Calculated properties

cubic LaAlO3 (Pm-3m) by HSE06+BSE -> 589 nm reflectivity 13.87 %, index of refraction at 589 nm 2.187 [lab value: LaAlO3 (R-3c): refractive index 2 (at 1240 nm, spectroscopic ellipsometry)]
cubic Li₄HF₃ (Pm-3m, #221) by DFT (r2SCAN) -> V/N 8 Å3/atom
MgGd3O (R-3m) by DFT-PBEsol -> DOS within ~0.4 eV of E_F 1.209 states/eV per atom, isotropic shear modulus μ (Hill approximation) 42.49 GPa, Young's modulus (Voigt–Reuss–Hill average) 105.7 GPa, second-order elastic constant C11 126.0 GPa, second-order elastic constant C12 40.99 GPa, second-order elastic constant C13 40.04 GPa
orthorhombic MnGaNO (Pca2₁, #29) by MACE-MPA-0 (machine-learned potential) (remark: not the ground state) -> lowest Γ-point phonon frequency excluding acoustic modes (imaginary reported as negative) 100.6 cm^-1
P3Cl14Br (I4/m), -1% uniaxial strain along [110] by hybrid DFT (HSE06) -> a 8.999 angstrom, c 12.64 angstrom, density ρ 2.170 g cm⁻³, average nearest-neighbor distance 2.110 angstrom, shortest bond length from P to its first coordination sphere 1.943 angstrom, maximum first-shell bond length around phosphorus 2.143 angstrom
monoclinic MgCdScN (Pm, #6), ordered Pm structure with 33% unlike-atom pairs by PET-OMAD-S (machine-learned potential) -> relative energy E_rel (reference: P2/m ordering) -4.594 meV atom⁻¹
monoclinic TiNiAl₆ (C2, #5), -2.4% axial strain in the [100] direction by DFT-PBEsol -> DOS within ~0.4 eV of E_F 0.403 states/eV per atom, E_strain 4.385 meV atom⁻¹, uniaxial stress (tension positive) -4.117 GPa
hexagonal SrAg₃ (P6₃/mmc, #194) by DFT (r2SCAN) (remark: doubtful) -> DOS within ~0.2 eV of E_F 0.301 states/eV per atom
BaMgAg2V2O8 (P-3) by DFT (r2SCAN) -> formation enthalpy -2.4 eV per atom
SrAuSe2 (C2/m) by DFT (r2SCAN) (remark: doubtful: the cells may differ in a second way, such as a distortion that only some of them made, so their differences needn't come from the stated change) -> density ρ 6.710 g cm⁻³, average nearest-neighbor distance 2.626 angstrom, a 7.078 angstrom, unit cell dimension b 4.659 angstrom, c 6.757 angstrom, cell angle beta (conventional cell) 100.6 deg
CaYPd2Sn2 (P-3m1) by PET-MAD-S 1.6 (machine-learned potential) -> second-order elastic constant C44 31.27 GPa, ν_VRH 0.259, polycrystalline longitudinal elastic wave velocity v_l 3.864 km s⁻¹, isotropic aggregate V_S 2.203 km s⁻¹, elastic-constant Debye temperature T_D 257.9 K
cubic Cs₂BiF₆ (Fm-3m, #225) by DFT (r2SCAN) -> V/N 22 Å3/atom
monoclinic AgH₄C₂N₃O₂ (P2₁/c, #14) by rVV10 -> mean radius of the first coordination shell around the oxygen site 1.270 angstrom
tetragonal GdCoPb₅ (P4/mmm, #123), (001) biaxial strain, ε = +1% by DFT-PBEsol -> magnetic moment 1.1 μ_B/atom
tetragonal Sc₂Pt₈Bi (P4/mmm, #123) by DFT (r2SCAN) -> DOS within ~0.4 eV of E_F 0.427 states/eV per atom
rhombohedral ordered Zn₀.₅Cd₀.₅SnO₃ (R3, #146) by MACE-MPA-0 (machine-learned potential) -> V/N 12 Å3/atom